Simulation summary

[r²SCAN] tetragonal NaGaTe2 (I4/mcm), P = 1 GPa: lattice constant a = 8.125 angstrom, unit-cell parameter c = 6.797 angstrom, density = 5.151 g cm⁻³, mean distance to the closest neighbouring atom = 2.831 angstrom, ⟨d⟩ from the Ga site to its 4 NNs = 2.641 angstrom [expt.: NaGaTe2 (I4/mcm) at ambient pressure: a = 8.22 Å]